Simulation summary

[HSE06+D3] CdS₄Sb₂ in R3̄m: mean atomic volume = 23.2 Å³/atom
[MACE-MPA-0 (machine-learned potential)] ZrNiSi3 in Cmmm: mean atomic volume = 15.3 Å³/atom
[PET-OMat-S (machine-learned potential)] FeMnNbSc in F4̄3m: mean atomic volume = 14.7 Å³/atom
[DFT (PBEsol)] GeHgSr₂ in P4/mmm, ordered, space group P4/mmm, 33% unlike pairs: mean atomic volume = 28.8 Å³/atom
[MACE-MPA-0 (machine-learned potential)] GeSc₄Te₃ in Cmmm, Cmmm site ordering: mean atomic volume = 24.7 Å³/atom
[SevenNet-l3i5 (machine-learned potential)] ordered PuSe₀.₂₅S₀.₇₅ in Pm3̄m, +0.8% (001) biaxial strain: mean atomic volume = 23.1 Å³/atom
[DFT (r2SCAN)] CoNi₅Pt₆ in Immm: mean atomic volume = 13.2 Å³/atom
[PET-OMAD-S (machine-learned potential)] O₃PbZr in P2₁/m: mean atomic volume = 13.7 Å³/atom [observed: O3PbZr (Pbam): volume 14.25 Å³/atom (300 K, diffraction)]
[rev-vdW-DF2] Bi₂Ge₂S₅ in P3m1, ordered, space group P3m1, 21% unlike pairs: mean atomic volume = 22.9 Å³/atom
[SevenNet-l3i5 (machine-learned potential)] Cu₂Ir₄TiZr in P4/mmm (remark: doubtful: it relaxed to a cell whose proportions differ from the given one's by over 8%): mean atomic volume = 14.9 Å³/atom
[SevenNet-l3i5 (machine-learned potential)] Cu2ZnGeTe4 in C2: mean atomic volume = 28.0 Å³/atom
[DFT (PBEsol)] HfNi₂Si₂Ti in Amm2, +3% (001) biaxial strain: mean atomic volume = 14.5 Å³/atom